Simulation summary

* K2Sn2Se5 (space group C2/c), at 1.5 GPa: LDA (remark: doubtful) hole mass (harmonic mean over directions) 0.751 m_e
* Pt2GeSi (space group Pmn21), +2% biaxial strain in the (010) plane, other dimensions held: SevenNet-l3i5 (machine-learned potential) energy relative to the unstrained cell 12.22 meV/atom, mean in-plane stress, positive in tension 5.653 GPa
* MnMg$_{4}$Ca (space group P$\bar{6}$m2, no. 187): PBE volume 24.6 Å³ per atom
* 4H-SiC (space group P6$_{3}$mc, no. 186), (11$\bar{2}$0) in-plane biaxial strain of +1.6%: PBE+rVV10L calculated band gap 1.98 eV [expt.: unstrained SiC (4H, P63mc): band gap = 3.26 eV (below 5 K)]
* MoGeSi (space group Cmcm, no. 63), [100]–[010] shear strain: +1.12%: PET-OMat-S (machine-learned potential) energy relative to the unstrained cell 0.761 meV/atom, shear stress 1.549 GPa
* MgSiN$_{2}$ (space group R3m, no. 160), (0001) in-plane biaxial strain of +3%: SevenNet-0 (machine-learned potential) lowest optical phonon at the zone centre (negative if imaginary) 213.2 cm⁻¹
* CdNaSb (space group Pnma, no. 62), (001) in-plane biaxial strain of +1.6%: PBEsol energy relative to the unstrained cell 1.658 meV/atom, mean in-plane stress, positive in tension 0.763 GPa
* GaAlP$_{2}$Se$_{8}$ (space group C2, no. 5): r²SCAN hole mass (harmonic mean over directions) 0.618 m_e
* Rh$_{2}$PtRu$_{3}$ (space group P3m1, no. 156), (0001) in-plane biaxial strain of -3%: SCAN (remark: doubtful: it includes the strain energy of another functional's geometry) energy relative to the unstrained cell 55.54 meV/atom
* CsCl-type CsBr: GW (G0W0@PBE) calculated smallest direct gap 6.915 eV [expt.: band gap = 7.3 eV (CsCl type, mostly low-temperature values)]
* ZnS (space group P3m1, no. 156), (0001) in-plane biaxial strain of -1.2%: r²SCAN volume 19.2 Å³ per atom [expt.: unstrained ZnS (10-layer polytype, P63mc): volume = 19.76 Å³/atom (diffraction)]
* CoK$_{2}$Se$_{2}$ (space group Ibam, no. 72), ↑↓↑↓ spin stacking of (001) planes: PBEsol density 3.568 g/cm³, mean distance to the nearest neighbour 2.746 Å
* C54 TiSi$_{2}$ (space group Fddd, no. 70), (010) in-plane biaxial strain of -2.4%: PBEsol (remark: doubtful: it includes the strain energy of another functional's geometry) energy relative to the unstrained cell 8.387 meV/atom
* ZrCaNa$_{2}$O$_{4}$ (space group P$\bar{1}$, no. 2): PBEsol density 3.884 g/cm³, mean distance to the nearest neighbour 2.192 Å, lattice constant a 6.648 Å, lattice constant b 7.423 Å, lattice constant c 7.438 Å
* TiTaSi4 (space group F222), at 12 GPa: WC density of states within about 0.2 eV of the Fermi level 0.244 states/eV per atom
* WNbSb2 (space group P-6m2): MACE-MPA-0 (machine-learned potential) (remark: doubtful: it relaxed to a cell whose proportions differ from the given one's by over 8%) energy of formation 0.25 eV per atom
* Fe$_{2}$LiNaF$_{6}$ (space group Amm2, no. 38), uniaxially strained by -1% along [001]: PET-OMat-S (machine-learned potential) (remark: doubtful: it relaxed to a cell whose proportions differ from the given one's by over 8%) energy relative to the unstrained cell 0.230 meV/atom, uniaxial stress, positive in tension -0.629 GPa
* AlRuLa$_{2}$O$_{6}$ (space group P4/mmm, no. 123): PBE density of states within about 0.2 eV of the Fermi level 0.291 states/eV per atom, spin polarisation near the Fermi level -24.19 %
* ordered Mo$_{0.75}$W$_{0.25}$S$_{2}$ (space group Imm2, no. 44): GFN1-xTB (tight binding) (remark: doubtful: it relaxed to a cell whose proportions differ from the given one's by over 8%) calculated band gap 1.03 eV
* TiZrPb$_{2}$O$_{6}$ (space group P4/mmm, no. 123), Pmmm prior to relaxation: r²SCAN calculated band gap 2.03 eV
* PbTiBa$_{2}$O$_{6}$ (space group Fm$\bar{3}$m, no. 225): MACE-MPA-0 (machine-learned potential) energy of formation -2.52 eV per atom
* Sn$_{2}$SSe$_{2}$Te, nanosheet: LDA (remark: doubtful) work function 5.42 eV
* BiSbSeTe2, sheet, -3% biaxial strain in its plane: PET-OMAD-S (machine-learned potential) energy relative to the unstrained cell 11.60 meV/atom, mean in-plane stress, positive in tension -2.132 N/m
* Ru$_{3}$Mo (space group P6$_{3}$/mmc, no. 194), (0001) in-plane biaxial strain of +1.5%: r²SCAN strain normal to the (0001) plane -0.943 %